Computed values

Rb2KTlI4 (P2/m), -1.2% uniaxial strain along [100] by rev-vdW-DF2 => volume per atom 47 Å^3/atom
Cs$_{3}$K$_{2}$AgSb$_{2}$ (No. 166) by rVV10 => volume per atom 42 Å^3/atom
Ga$_{3}$P$_{2}$As (No. 31) by GFN1-xTB (tight binding) => volume per atom 23 Å^3/atom
ordered InP$_{0.8}$Sb$_{0.2}$ (No. 44), (100)-plane biaxial strain: -2.4% by GFN1-xTB (tight binding) => volume per atom 27 Å^3/atom
CsSrAs (No. 129) by LDA => volume per atom 38 Å^3/atom
Cu$_{2}$ZnGeTe$_{3}$S (No. 8) by HSE06 => volume per atom 25 Å^3/atom
MgLu3O (Pm-3m) by LDA => volume per atom 19 Å^3/atom
ordered Ga$_{0.25}$Al$_{0.75}$As (No. 164) by SevenNet-l3i5 (machine-learned potential) => volume per atom 19 Å^3/atom
YCoAl$_{2}$ (No. 63), under uniaxial strain of +1.5% in the [100] direction by HISS => volume per atom 17 Å^3/atom
V4WFe (Cmmm) by r²SCAN => volume per atom 13 Å^3/atom
TiO2(B) (C2/m), +0.5% uniaxial strain along [010] by Buckingham (force field) => volume per atom 12 Å^3/atom [expt.: unstrained TiO2 (P42/mnm): volume 10.40 Å³/atom (diffraction)]
AuSTe2 (#8) by HSE06 => volume per atom 28 Å^3/atom
Ti$_{2}$PdNiZn$_{2}$In$_{2}$ (No. 115) by LDA => volume per atom 15 Å^3/atom
LaAs$_{2}$O$_{4}$I (No. 123) by LDA => volume per atom 16 Å^3/atom
Ta$_{2}$V$_{4}$N$_{3}$ (No. 12) by LDA => volume per atom 11 Å^3/atom
MgHfZnGa (No. 47), (010)-plane biaxial strain: +1.5% by r2SCAN+SOC => volume per atom 18 Å^3/atom